Simulation summary

formula  space group  case  theory  remark  result  lab value
tetragonal InSbTe2  P4/mmm  -  MACE-MPA-0 (machine-learned potential)  -  Voigt–Reuss–Hill shear modulus 14.10 GPa; aggregate Young's modulus Y (VRH) 37.27 GPa; elastic stiffness c11 52.16 GPa; elastic stiffness c12 38.52 GPa; elastic stiffness c13 13.00 GPa; elastic stiffness c33 79.35 GPa  -
Hf2GaN  P63/mmc  -  PET-OMAD-S (machine-learned potential)  -  Voigt–Reuss–Hill shear modulus 86.87 GPa; aggregate Young's modulus Y (VRH) 218.8 GPa; elastic stiffness c11 256.7 GPa; elastic stiffness c12 89.49 GPa; elastic stiffness c13 109.3 GPa; elastic stiffness c33 234.1 GPa  -
hexagonal Nb2W3C2N3  P-6m2  -  MACE-MPA-0 (machine-learned potential)  -  Voigt–Reuss–Hill shear modulus 113.1 GPa; aggregate Young's modulus Y (VRH) 303.9 GPa; elastic stiffness c11 506.7 GPa; elastic stiffness c12 255.1 GPa; elastic stiffness c13 198.5 GPa; elastic stiffness c33 606.4 GPa  -
tetragonal Mg2GeSiAs4  I-4  -  PET-OMat-S (machine-learned potential)  -  Voigt–Reuss–Hill shear modulus 27.41 GPa; aggregate Young's modulus Y (VRH) 70.34 GPa; elastic stiffness c11 84.98 GPa; elastic stiffness c12 40.12 GPa; elastic stiffness c13 42.59 GPa; elastic stiffness c33 68.00 GPa  -
RhTeS2  C2/m  -  PET-OMat-S (machine-learned potential)  -  Voigt–Reuss–Hill shear modulus 17.61 GPa; aggregate Young's modulus Y (VRH) 49.43 GPa; VRH Poisson's ratio 0.404; polycrystalline longitudinal sound velocity 4.370 km/s; polycrystalline shear wave velocity 1.757 km/s; Debye temperature ΘD from the average sound velocity 213.2 K  -
Sc3Pt2Mg  P4/mmm  -  MACE-MPA-0 (machine-learned potential)  -  Voigt–Reuss–Hill shear modulus 30.74 GPa; aggregate Young's modulus Y (VRH) 80.40 GPa; elastic stiffness c11 128.8 GPa; elastic stiffness c12 81.39 GPa; elastic stiffness c13 58.59 GPa; elastic stiffness c33 60.10 GPa  -
tetragonal ordered AlAs0.5Sb0.5  P4/nmm  -  PET-OMat-S (machine-learned potential)  doubtful: the cell is unstable against strain in DFT  Voigt–Reuss–Hill shear modulus 9.56 GPa; aggregate Young's modulus Y (VRH) 26.35 GPa; elastic stiffness c11 49.13 GPa; elastic stiffness c12 26.00 GPa; elastic stiffness c13 45.65 GPa; elastic stiffness c33 60.53 GPa  -
rhombohedral BiSb7  R3m  -  MACE-MPA-0 (machine-learned potential)  -  Voigt–Reuss–Hill shear modulus 14.46 GPa; aggregate Young's modulus Y (VRH) 38.18 GPa; maximum zone-centre phonon frequency ω_max of the modelled cell 157.5 1/cm; ΔE_mix vs. R-3m Bi and R-3m Sb 2.503 meV atom⁻¹; VRH Poisson's ratio 0.320; polycrystalline longitudinal sound velocity 2.863 km/s  -
monoclinic Au2Ag2In  C2/m  -  SevenNet-l3i5 (machine-learned potential)  -  Voigt–Reuss–Hill shear modulus 8.01 GPa; aggregate Young's modulus Y (VRH) 23.40 GPa; VRH Poisson's ratio 0.460; polycrystalline longitudinal sound velocity 2.904 km/s; polycrystalline shear wave velocity 0.793 km/s; Debye temperature ΘD from the average sound velocity 101.2 K  -
In5P2As2Sb  I-4m2  -  PET-OMat-S (machine-learned potential)  -  Voigt–Reuss–Hill shear modulus 24.76 GPa; aggregate Young's modulus Y (VRH) 63.31 GPa; elastic stiffness c11 85.71 GPa; elastic stiffness c12 19.74 GPa; elastic stiffness c13 37.24 GPa; elastic stiffness c33 69.19 GPa  -
orthorhombic Sc2ZrAgCu2Al3  Amm2  -  PET-OMat-S (machine-learned potential)  -  Voigt–Reuss–Hill shear modulus 48.25 GPa; aggregate Young's modulus Y (VRH) 124.2 GPa; VRH Poisson's ratio 0.287; polycrystalline longitudinal sound velocity 5.561 km/s; polycrystalline shear wave velocity 3.039 km/s; Debye temperature ΘD from the average sound velocity 388.2 K  -
LaYCu2O4  P-6m2  2 + 2 superlattice  SevenNet-l3i5 (machine-learned potential)  -  Voigt–Reuss–Hill shear modulus 26.71 GPa; aggregate Young's modulus Y (VRH) 73.96 GPa; VRH Poisson's ratio 0.385  -
trigonal Ti4W5  P-3m1  -  EAM (force field)  -  Voigt–Reuss–Hill shear modulus 100.8 GPa; aggregate Young's modulus Y (VRH) 262.6 GPa; elastic stiffness c11 373.9 GPa; elastic stiffness c12 156.1 GPa; elastic stiffness c13 137.3 GPa; elastic stiffness c33 388.5 GPa  -
monoclinic Hg3Zn3SeS3Te2  Cm  -  PET-OMat-S (machine-learned potential)  -  Voigt–Reuss–Hill shear modulus 18.47 GPa; aggregate Young's modulus Y (VRH) 48.97 GPa; maximum zone-centre phonon frequency ω_max of the modelled cell 279.9 1/cm; ΔH_mix relative to Hg3Zn3Se4Te2 (Cm) and Hg3Zn3S4Te2 (Cm) 0.098 meV atom⁻¹; VRH Poisson's ratio 0.326; polycrystalline longitudinal sound velocity 3.379 km/s  -
tetragonal Cd3SnSeTe3  P4/mmm  -  PET-OMAD-S (machine-learned potential)  -  Voigt–Reuss–Hill shear modulus 23.28 GPa; aggregate Young's modulus Y (VRH) 60.75 GPa; elastic stiffness c11 79.82 GPa; elastic stiffness c12 46.39 GPa; elastic stiffness c13 27.62 GPa; elastic stiffness c33 104.3 GPa  -
tetragonal Mg2CdZnO4  P-4m2  -  GGA-PBEsol  -  Voigt–Reuss–Hill shear modulus 33.76 GPa; aggregate Young's modulus Y (VRH) 92.69 GPa; elastic stiffness c11 187.8 GPa; elastic stiffness c12 68.54 GPa; elastic stiffness c13 111.0 GPa  -
YGaSi2O7  C2  -  r2SCAN meta-GGA  -  Voigt–Reuss–Hill shear modulus 70.91 GPa; aggregate Young's modulus Y (VRH) 185.7 GPa; maximum zone-centre phonon frequency ω_max of the modelled cell 1019 1/cm; ΔH_mix relative to Y2Si2O7 (C2/m) and Ga2Si2O7 (C2/m) 8.535 meV atom⁻¹; VRH Poisson's ratio 0.309; polycrystalline longitudinal sound velocity 7.693 km/s  -
YAlO3  Pmc21  -  GGA-PBEsol  -  Voigt–Reuss–Hill shear modulus 79.85 GPa; aggregate Young's modulus Y (VRH) 201.1 GPa; VRH Poisson's ratio 0.259; polycrystalline longitudinal sound velocity 6.999 km/s; polycrystalline shear wave velocity 3.989 km/s  YAlO3 (Pnma): longitudinal speed of sound 8.13 km/s (at room temperature, from the elastic moduli and density); YAlO3 (perovskite structure, Pnma): transverse speed of sound 4.57 km/s (polycrystal)
tetragonal CrMoIr8  P4/m  -  PET-OMat-S (machine-learned potential)  -  Voigt–Reuss–Hill shear modulus 193.9 GPa; aggregate Young's modulus Y (VRH) 483.9 GPa; elastic stiffness c11 552.2 GPa; elastic stiffness c12 180.8 GPa; elastic stiffness c13 230.0 GPa; elastic stiffness c33 495.4 GPa  -
AuIn4  Ccce  -  PET-OMat-S (machine-learned potential)  -  Voigt–Reuss–Hill shear modulus 6.34 GPa; aggregate Young's modulus Y (VRH) 18.12 GPa; maximum zone-centre phonon frequency ω_max of the modelled cell 122.2 1/cm; VRH Poisson's ratio 0.429; polycrystalline longitudinal sound velocity 2.477 km/s; polycrystalline shear wave velocity 0.870 km/s  -
monoclinic TiGeP2O  Cc  -  GGA-PBEsol  doubtful: this method may have relaxed the cell to another structure than the given one  Voigt–Reuss–Hill shear modulus 15.76 GPa; aggregate Young's modulus Y (VRH) 36.20 GPa  -
tetragonal YScP2  P4/mmm  -  DFT-LDA  -  Voigt–Reuss–Hill shear modulus 65.89 GPa; aggregate Young's modulus Y (VRH) 162.3 GPa; maximum zone-centre phonon frequency ω_max of the modelled cell 346.9 1/cm; ΔH_mix relative to ScP (Fm-3m) and YP (Fm-3m) 53.97 meV atom⁻¹; VRH Poisson's ratio 0.232; polycrystalline longitudinal sound velocity 6.762 km/s  -
tetragonal AlPtNiZn  I-4m2  -  PET-OMat-S (machine-learned potential)  -  Voigt–Reuss–Hill shear modulus 64.64 GPa; aggregate Young's modulus Y (VRH) 171.9 GPa; elastic stiffness c11 234.7 GPa; elastic stiffness c12 122.6 GPa; elastic stiffness c13 146.6 GPa; elastic stiffness c33 215.7 GPa  -
hexagonal Ti3InN2  P6_3/mmc  -  SevenNet-l3i5 (machine-learned potential)  -  Voigt–Reuss–Hill shear modulus 82.44 GPa; aggregate Young's modulus Y (VRH) 213.7 GPa; elastic stiffness c11 305.2 GPa; elastic stiffness c12 113.4 GPa; elastic stiffness c13 101.6 GPa; elastic stiffness c33 328.8 GPa  -